Computed values

compound	symmetry	system	functional	volume [Å³ per atom]	observed
copper(I) chloride	I41/amd	uniaxial strain ε = +0.8% along [100]	PBE	23.5	unstrained CuCl (P63mc): volume = 21.25 Å³/atom (diffraction)
V4GaAlB4	Cmmm	-	PBEsol	10.0	-